First-principles data

With RPBE, we obtain for CdCeCsSe3 in Cmcm, no. 63 a spin contribution to the Ce magnetic moment of 1.01 μ_B. With HSE06, we obtain for NaCl-type stannous telluride (r2SCAN-optimized structure) (remark: on the structure from r²SCAN, of the electrons alone, at long wavelengths) a refractive index n of 6.53 and a birefringence Δn of 0.000. As measured, it has a refractive index of 6.5 (rock salt, 300 K). With r²SCAN0, we obtain for potassium lead chloride (KPb2Cl5) in P2_1/c, no. 14 (remark: it relaxed far from the starting structure) an enthalpy of formation of -1.63 eV/atom. With HSE06+D3, we obtain for O6RbTe2Y in Pnma, no. 62 a calculated direct band gap of 4.13 eV. With revTPSS, we obtain for L21 GaHfNi2 an a of 5.993 Å. Experiment gives it a = 6.045 Å (diffraction). With PBEsol, we obtain for 2H-molybdenum(IV) selenide in P6_3/mmc, no. 194 an isotropic shear modulus of 31.8 GPa, an E (polycrystalline average) of 75.5 GPa, a ν (polycrystalline) of 0.188, a C11 of 182 GPa, a C12 of 40.3 GPa and a C13 of 7.1 GPa. Experiment gives MoSe2 (P63/mmc) a C11 of 191 GPa (single crystal, micro-Brillouin light scattering) and a C12 of 49 GPa (single crystal, micro-Brillouin light scattering). With revPBE+D3, we obtain for chalcopyrite silver gallium ditelluride an a of 6.302 Å and a lattice constant c of 11.979 Å. Experimentally, it has a = 6.29, c = 11.95 Å (experiment). Calculations on BiCsGeS4 in P2_1/c, no. 14 with BEEF-vdW yield an enthalpy of formation of -0.70 eV/atom. Calculations on gamma-CuI in F-43m with revPBE+D3 yield an enthalpy of formation of 0.04 eV/atom. In experiments on it, the formation enthalpy is -67.8 kJ/mol (marshite, 298 K). Calculations on BaS2Sn in P2_1/c, no. 14 with AM05 yield an average volume per atom of 28.9 Å³/atom. In experiments on it, the volume is 28.57 Å³/atom (diffraction). With r²SCAN+D3, we obtain for Ni2ZrAl in Fm-3m a net magnetic moment μ of 0.00 Bohr magnetons per atom. Calculations on IrSn2 in Fm-3m, no. 225 with AM05 yield an enthalpy of formation of -0.29 eV/atom. Calculations on alpha-trizinc diphosphide with HSE06 yield an a of 8.094 Å and a lattice constant c of 11.400 Å. Measurements on Zn3P2 (P42/nmc) find a = 8.089, c = 11.407 Å (D5_9). With r²SCAN-L, we obtain for cobalt diphosphide (CoP2) in P2_1/c, no. 14 an enthalpy of formation of -0.51 eV/atom. With optB86b-vdW, we obtain for GdPt in Pnma, no. 62 a spin contribution to the Gd magnetic moment of 6.96 μ_B. With PBE0, we obtain for α-BiB3O6 in C2 (remark: of the electrons alone, at long wavelengths) a refractive index n of 1.75 and a birefringence Δn of 0.155. As measured, it has a refractive index of 1.7854 (single crystal, middle principal value).